formula  space group  case  functional  remark  volume per atom [Å³/atom]  lab value
potassium telluride  Fm-3m  biaxial ε∥ = +1%, (110) plane  PBE  -  47.2  unstrained K2Te (Fm-3m): volume = 45.15 Å³/atom (diffraction)
TaSbO5  I4mm  -  PET-OMat-S+D3(BJ) (machine-learned potential)  -  18.7  -
cobalt blue (CoAl2O4)  -  -  PBEsol  not the ground state  9.4  -
CdS  P3121  -  PBEsol  -  21.9  CdS (F-43m): volume = 24.81 Å³/atom (diffraction)